Computed values

| Formula | Space group | Case | experimental value | Functional | Result |
|---|---|---|---|---|---|
| BF<sub>4</sub>K | No. 216 | - | BF4K (Pnma): formation enthalpy -3.251 eV/atom (298 K) | r2SCAN | E<sub>form</sub> -3.2 eV atom⁻¹ |
| YScSe2 | R-3m | - | - | r2SCAN | cell volume per atom 22 Å³/atom |
| B<sub>4</sub>Li<sub>3</sub>Mg | No. 187 | - | - | r2SCAN | cell volume per atom 11 Å³/atom |
| Ni3Si7P10 | Cm | temperature: 800 | - | PET-MAD, by classical dynamics at 300 K | α<sub>L</sub>(300 K) from MD with a universal MLIP 6.5 ×10⁻⁶ K⁻¹ |
| BLu<sub>2</sub> | No. 164 | - | - | r2SCAN | total magnetic moment per atom 0.0 Bohr magnetons per atom |
| Cl<sub>2</sub>Lu<sub>2</sub>Rh | No. 164 | - | - | r2SCAN+rVV10 | density ρ 7.49 g/cc; decomposition energy (negative if stable) 139 meV/atom; E<sub>coh</sub> per atom 5.20 eV atom⁻¹; density of states at the Fermi energy 0.44 per eV per atom |
| BiSBr | P3m1 | - | - | r2SCAN+rVV10 with independent particles and r2SCAN+rVV10's gap, at long wavelengths | Δn(ω→0) in the IPA 0.243; index of refraction n(λ → ∞) at the independent-particle level 2.86 |
| Na6CdCl8 | Fm-3m | - | - | HSE06 | theoretical smallest valence-to-conduction band separation at the same k-point 5.60 eV |
| K2HgSnSe4 | I-42m | - | - | r2SCAN+rVV10 | total magnetic moment per atom 0.0 Bohr magnetons per atom |
| Sr3BiBr3 | Pm-3m | gap: HSE06 | - | the Bethe-Salpeter equation (on r2SCAN's bands) | S<sub>1</sub> exciton binding energy (BSE) 0.225 eV; splitting between the lowest singlet and the lowest bright exciton 9 meV; total oscillator strength f<sub>tot</sub> of the first bright exciton 0.69 per nm³; oscillator strength of the first bright exciton along its strongest polarization direction 0.7 per nm³ |
| BaBiPoTe<sub>2</sub> | No. 129 | - | - | r2SCAN, from the optical spectrum | conduction-electron plasma energy 5.71 eV |
| RhZr3Te3 | P63/m | - | - | r2SCAN+rVV10 | cell volume per atom 29 Å³/atom |
| GeLi<sub>2</sub>O<sub>6</sub>Te | No. 146 | - | band gap 4.65 eV (powder, diffuse reflectance) | r2SCAN | theoretical energy gap 4.1 eV |
| Al2BP3O12 | C2 | - | - | HSE06 | theoretical energy gap 8.1 eV |
| Br<sub>3</sub>Ga | No. 14 | - | Br3Ga (phase not stated): formation enthalpy -386.6 kJ/mol (298 K) | HSE06+D3 | E<sub>form</sub> -0.9 eV atom⁻¹ |
| AgBiTe2 | R-3m | - | - | r2SCAN+rVV10 | total magnetic moment per atom 0.0 Bohr magnetons per atom |
| AsKRh | No. 129 | - | - | r2SCAN | r2SCAN square-wire resistivity ρ (w = 8 nm, T = 300 K) 42.4 μΩ·cm |
| B<sub>3</sub>Be<sub>4</sub>CsO<sub>9</sub> | No. 62 | - | - | r2SCAN, of the electrons alone, at long wavelengths | real part of the refractive index 1.613; birefringence δ 0.043 |
| CsO<sub>6</sub>UV | No. 14 | - | - | r2SCAN+rVV10 | static ε<sub>r</sub> 11 |
| MgNa<sub>2</sub>SnTe<sub>4</sub> | No. 121 | - | - | r2SCAN+rVV10 | theoretical energy gap 0.9 eV |
| HKO<sub>3</sub>Te | No. 4 | - | - | r2SCAN+rVV10 | max. P-wave velocity V<sub>P</sub> over all directions 4.38 km/s; minimum sound velocity over all directions 1.49 km/s |
| AuCuPt<sub>2</sub> | No. 166 | - | - | r2SCAN | density ρ 18.00 g/cc; decomposition energy (negative if stable) 33 meV/atom; E<sub>coh</sub> per atom 4.75 eV atom⁻¹; density of states at the Fermi energy 0.43 per eV per atom |
| O<sub>8</sub>S<sub>2</sub>Zr | No. 164 | - | - | r2SCAN | theoretical energy gap 4.4 eV |
| NaTaO3 | Fd-3m | - | NaTaO3 (Pnma): density 7.127 g/cm³ (single crystal) | r2SCAN | density ρ 5.94 g/cc; decomposition energy (negative if stable) 107 meV/atom; E<sub>coh</sub> per atom 6.30 eV atom⁻¹ |
| MoSSe | No. 187 | - | - | r2SCAN | r2SCAN-calculated ε<sub>inf</sub> 13.25 |
| CaPdTl | P-62m | - | - | PBEsol, quasi-harmonic to first order | PBEsol coefficient of linear thermal expansion (CLTE) at 300 K, averaged over the three axes 17.5 ×10⁻⁶ K⁻¹; mean linear CTE (300–1000 K, PBEsol) 18.0 ×10⁻⁶ K⁻¹; Grüneisen γ (PBEsol, 300 K) 1.75 |
| ErTl<sub>3</sub> | No. 221 | - | volume 25.32 Å³/atom (diffraction) | PBEsol, at 300 K with vibrations | vibrationally corrected PBEsol equilibrium volume at 300 K 25.68 Å³/atom |
| C<sub>2</sub>SnTi<sub>3</sub> | No. 160 | - | C2SnTi3 (P63/mmc): density 5.95 g/cm³ (theoretical density from lattice parameters) | r2SCAN | density ρ 5.97 g/cc; decomposition energy (negative if stable) 18 meV/atom; E<sub>coh</sub> per atom 6.30 eV atom⁻¹; density of states at the Fermi energy 0.27 per eV per atom |
| IrTeY | No. 216 | - | - | r2SCAN | density ρ 9.75 g/cc; decomposition energy (negative if stable) 225 meV/atom; E<sub>coh</sub> per atom 5.51 eV atom⁻¹; density of states at the Fermi energy 0.01 per eV per atom |
| Mg<sub>2</sub>Na<sub>3</sub>O<sub>6</sub>Ta | No. 12 | - | - | r2SCAN | total magnetic moment per atom 0.0 Bohr magnetons per atom |
| H<sub>6</sub>IrKPb | No. 216 | - | - | r2SCAN | density ρ 6.48 g/cc; decomposition energy (negative if stable) -4 meV/atom; E<sub>coh</sub> per atom 2.97 eV atom⁻¹ |
| CsSbSe<sub>4</sub> | No. 15 | - | - | r2SCAN+rVV10 | E<sub>form</sub> -0.5 eV atom⁻¹ |